CaCuP(11-20) slab in P63/mmc, #194, 6.0 Å film
functional: DFT-r2SCAN
E_vac − E_CBM: 3.4 eV

InKSn in F-43m, #216, Pb-on-In substitution, 1 in 8
functional: DFT (LDA)
electronic density of states near the Fermi level (within about 0.4 eV): 0.159 states/eV per atom

AuGeSc(110) slab in F-43m, #216, 4.4 Å film
functional: DFT-PBE
VBM depth below vacuum: 4.2 eV

cadmium telluride
functional: PET-MAD-S 1.6 (machine-learned potential)
average volume per atom: 35 Å3/atom
lab value: volume = 34.01 Å³/atom (diffraction)

δ-AlHO2 in Pmn21, #31, neutral H self-interstitial, 32-atom cell
functional: DFT-PBEsol
maximum atomic displacement in the host lattice: 0.113 Å

NiAs-type nickel selenide(10-10) slab, 12.6 Å film
functional: DFT-r2SCAN
electron work function: 5.2 eV

Pr in Fm-3m
functional: DFT-PBE
net spin moment: 2.8 Bohr magnetons per atom

lithium hydroxide, isolated sheet
functional: WC
calculated width of the largest electronic gap close to E_F: 4.784 eV
calculated HOMO-LUMO energy gap ΔE_HL: 4.784 eV